Compound & Functional & Remark & Formation energy [eV per atom] & observed \\
\hline
1T'-MoTe2 & r2SCAN+rVV10 & doubtful: it includes the strain energy of another functional's geometry & -0.27 & formation enthalpy -84 kJ/mol (powder, 298.15 K, quoted from O'Hare and Hope) \\